Simulation summary

With PBEsol, we obtain for rock-salt magnesium selenide (Fm3̄m, no. 225) (-1.5% uniaxial strain along [111]) (remark: without LO-TO splitting) a highest-frequency Γ mode without LO–TO splitting of 195 cm⁻¹.
Calculations on CIN (R3m) with r2SCAN+D3(BJ) (remark: without LO-TO splitting) yield a highest-frequency Γ mode without LO–TO splitting of 2220 cm⁻¹. When it is measured, the highest zone-centre phonon is 2172 cm⁻¹ (78 K, Raman).
With r2SCAN+rVV10, we obtain for rhombohedral NbV₂S₆ (R3̄, no. 148) (remark: doubtful; without LO-TO splitting) a highest-frequency Γ mode without LO–TO splitting of 376 cm⁻¹.
Calculations on orthorhombic La₂TaNb₃Au₄ (C222, no. 21) with HSE06 (remark: without LO-TO splitting) yield a highest-frequency Γ mode without LO–TO splitting of 189 cm⁻¹.
Calculations on gamma''-NbNi₃ (I4/mmm, no. 139) (+1% uniaxial strain along [110]) with PET-OMat-S (machine-learned potential) (remark: without LO-TO splitting) yield a highest-frequency Γ mode without LO–TO splitting of 238 cm⁻¹.
Calculations on PdAuIn2 (Fm-3m) with PET-OMat-S (machine-learned potential) (remark: without LO-TO splitting) yield a highest-frequency Γ mode without LO–TO splitting of 122 cm⁻¹.
Calculations on CsKIn2O2 (Cm) (+2.4% shear strain between [001] and [010]) with HSE06 (remark: without LO-TO splitting) yield a highest-frequency Γ mode without LO–TO splitting of 397 cm⁻¹.
With HSE06, we obtain for RbScGeCl6 (P312) (remark: without LO-TO splitting) a highest-frequency Γ mode without LO–TO splitting of 305 cm⁻¹.
With MACE-MPA-0+D3(BJ) (machine-learned potential), we obtain for rhombohedral aluminium chloride (R3̄, no. 148) (at 3 GPa) (remark: without LO-TO splitting) a highest-frequency Γ mode without LO–TO splitting of 433 cm⁻¹.
With PBEsol, we obtain for cubic PdBi₂ (Pa3̄, no. 205) (remark: without LO-TO splitting) a highest-frequency Γ mode without LO–TO splitting of 162 cm⁻¹.
With HSE12s, we obtain for Mg4RhAg (P4/mmm) (remark: without LO-TO splitting) a highest-frequency Γ mode without LO–TO splitting of 342 cm⁻¹.
With PBEsol, we obtain for cubic Al₃Au₄Sn (Im3̄m, no. 229) (remark: without LO-TO splitting) a highest-frequency Γ mode without LO–TO splitting of 188 cm⁻¹.